Q: What does r²SCAN give for orthorhombic AsKO9W2 (P212121, No. 19)?
A: The E_form is -2.09 eV per atom.

Q: What does r2SCAN+rVV10 shifted to the HSE06 gap give for monoclinic AgCl5Zr (C2/c, No. 15)?
A: The 589 nm refractive index for polarization 19° off the c-axis is 1.97, the refractive index n at 41° from [100] (λ = 589 nm) is 2.08 and the index of refraction for b-polarized light (589 nm) is 2.10.

Q: What does r²SCAN give for Ni2CoTe2 (Ibam)?
A: The E_form is -0.02 eV per atom.

Task: estimate the r²SCAN result for MgMnIr2 (P4/mmm).
Answer: Mn-3d N(EF) per eV per Mn atom 0.61 and Ir-5d N(EF) per eV per Ir atom 0.71

Q: What does r²SCAN give for monoclinic BaO8S2Te (C2/m, No. 12)?
A: The effective mass of holes in the b direction is 7.5 m_e, the effective hole mass along a direction 4° from the a axis is 8.8 m_e and the hole effective mass at 4° from the normal to the ab plane is 19 m_e.

Task: estimate the r2SCAN+rVV10 result for monoclinic Cl8HgI2 (C2/c, No. 15).
Answer: E_form -0.46 eV per atom

Q: What does r²SCAN give for tetragonal ordered ScMg0.75Zn0.25 (P4/mmm, No. 123)?
A: The d ln μ/d ln V of the magnetic moment μ is 0.87 and the bulk modulus −V(∂P/∂V) is 55.7 GPa.

Q: What does r²SCAN give for tetragonal B2GaV5 (I4/mcm, No. 140)?
A: The atomic volume is 11.4 Å³/atom.

Q: What does r²SCAN give for tetragonal MoNi14Ta (P4/mmm, No. 123)?
A: The Ta atomic magnetic moment μ(Ta) is -0.06 Bohr magnetons and the Mo atomic magnetic moment μ(Mo) is -0.05 Bohr magnetons.

Task: estimate the r²SCAN result for monoclinic La3Mg7Pt4 (C2/m, No. 12).
Answer: ħω_p 3.29 eV, Fermi-surface rms average of vF 3.87 ×10⁵ m/s, λ × ρ0 19.1 ×10⁻¹⁶ Ω m², minimum plasma energy ħω_p 2.33 eV, ωp,max 4.22 eV and resistivity scaling figure of merit ρλ for the best axis 12.3 ×10⁻¹⁶ Ω m²

Q: What does r2SCAN shifted to the HSE06 gap give for rhombohedral Eu6O12Se (R-3, No. 148)?
A: The absorption threshold for vertical transitions at α = 1 μm⁻¹ is 3.16 eV, the computed offset of the absorption onset above the band gap is 0.10 eV, the absorption threshold for vertical transitions at α = 10 μm⁻¹ is 3.20 eV, the direct-transition absorption coefficient α(589 nm) is 0.00 per μm and the ideal solar cell efficiency η (thickness L = 0.5 μm, direct absorption) is 3.1 %.

Task: estimate the r²SCAN result for tetragonal Au2GaSc3 (P4/mmm, No. 123).
Answer: number of 3d electrons per scandium atom in filled states 1.9, normalized first moment of the occupied Sc 3d projected density of states about EF -2.32 eV, number of 5d electrons per gold atom in filled states 9.6, normalized first moment of the occupied Au 5d projected density of states about EF -5.24 eV, number of 4s electrons per gallium atom in filled states 1.3 and normalized first moment of the occupied Ga 4s projected density of states about EF -6.66 eV

Task: estimate the r2SCAN+rVV10 result for triclinic C7H12O10PbS (P-1, No. 2).
Answer: number of 6s electrons per lead atom in filled states 1.9, occupied Pb 6s band centre relative to the VBM -5.33 eV, number of 6p electrons per lead atom in filled states 0.8, occupied Pb 6p band centre relative to the VBM -4.08 eV, number of 1s electrons per hydrogen atom in filled states 0.4 and occupied H 1s band centre relative to the VBM -6.90 eV

Q: What does r2SCAN+rVV10 give for Rb4NpPu3S8 (R-3m)?
A: The magnetic moment per atom is 1.19 μ_B/atom.

Task: estimate the r²SCAN result for orthorhombic Ca2LaZn2 (Cmcm, No. 63).
Answer: interband part of Im ε(ω) at a photon energy of 3 eV 6.1 and interband part of Im ε(ω) at a photon energy of 5 eV 3.7

Task: estimate the r²SCAN result for monoclinic BiCoLa4 (C2/m, No. 12).
Answer: ε′(633 nm) -0.88 and imaginary part of the dielectric function at 633 nm 17

Q: What does r²SCAN give for Ca2PdPt2 (Immm)?
A: The width of the hyperbolic frequency range is 0.00 eV and the average interband contribution to Im(ε) in the 800–2500 nm range is 27.

Q: What does r²SCAN give for orthorhombic AlGa5Ir6 (Immm, No. 71)?
A: The number of 3p electrons per aluminum atom in filled states is 2.1 and the normalized first moment of the occupied Al 3p projected density of states about EF is -5.82 eV.

Q: What does HSE give for triclinic C14H15N3S (P-1, No. 2)?
A: The computed energy gap is 3.55 eV.

Task: estimate the r²SCAN result for orthorhombic Ag4Ba2In5 (Fmmm, No. 69).
Answer: elastic stiffness constant C11 68.9 GPa, elastic stiffness constant C12 33.0 GPa, elastic stiffness constant C13 42.3 GPa, elastic stiffness constant C22 60.9 GPa, elastic stiffness constant C23 44.6 GPa and elastic stiffness constant C33 77.4 GPa

When Cs3Sb (Fm-3m) is measured, the band gap is 1.6 eV (DO3).
Task: estimate the HSE result for cubic Cs3Sb (Fm-3m).
Answer: computed energy gap 1.49 eV

Q: What does r²SCAN give for cubic AuMn5S8 (F-43m, No. 216)?
A: The ε′(633 nm) is 5.6 and the imaginary part of the dielectric function at 633 nm is 7.9.

Q: What does r²SCAN give for AgAu5Sn6 (C2/m)?
A: The average Bader volume of Ag is 21.8 Å³, the average Bader volume of Au is 24.7 Å³ and the average Bader volume of Sn is 21.0 Å³.

Q: What does HSE give for RuRh2 (C2/m)?
A: The computed energy gap is 0.00 eV.

Q: What does r²SCAN give for CdAu2F8 (P4/mcc)?
A: The K/G is 1.36, the longitudinal speed of sound is 2.86 km/s, the transverse sound velocity is 1.75 km/s, the average elastic wave velocity vm is 1.93 km/s, the ΘD is 230 K and the amorphous limit of the lattice thermal conductivity is 0.57 W/m-K.

Q: What does r2SCAN+rVV10 give for tetragonal Ca7N2Sb3 (I4/mmm, No. 139)?
A: The E_form is -1.26 eV per atom.

Task: estimate the r2SCAN+U result for monoclinic CoF5In (C2/c, No. 15).
Answer: bulk modulus K 99 GPa

Q: What does r²SCAN give for orthorhombic CoNi14Rh (Amm2, No. 38)?
A: The ħω_p is 5.30 eV, the Fermi-surface rms average of vF is 3.24 ×10⁵ m/s, the λ × ρ0 is 7.83 ×10⁻¹⁶ Ω m², the minimum plasma energy ħω_p is 4.87 eV, the ωp,max is 5.51 eV and the resistivity scaling figure of merit ρλ for the best axis is 6.85 ×10⁻¹⁶ Ω m².

Task: estimate the HSE result for monoclinic Cr2K2O7 (C2/c, No. 15).
Answer: computed direct band gap 4.23 eV and computed E_gap with SO coupling 4.23 eV

Task: estimate the r2SCAN+U result for tetragonal F5FeNaORb2 (I4mm, No. 107).
Answer: mh* (ab plane) 22 m_e and hole effective mass along the c axis 17 m_e

Q: What does r2SCAN+rVV10 give for tetragonal Bi2K2Sc2Se (I4/mmm, No. 139)?
A: The number of 6p electrons per bismuth atom in filled states is 4.2, the normalized first moment of the occupied Bi 6p projected density of states about EF is -1.68 eV, the number of 4p electrons per selenium atom in filled states is 4.7 and the normalized first moment of the occupied Se 4p projected density of states about EF is -4.66 eV.

Experimentally, CaO6Sr2W (P21/c) has a band gap of 3.6 eV (powder, diffuse reflectance). Experimentally, CaO6Sr2W (double perovskite, P21/c) has a band gap of 3.51 eV (powder, optical gap quoted from earlier work).
Task: estimate the HSE result for tetragonal CaO6Sr2W (I4/m, No. 87).
Answer: computed direct band gap 4.60 eV, computed E_gap with SO coupling 4.54 eV and computed spin-orbit-corrected direct band-gap energy 4.58 eV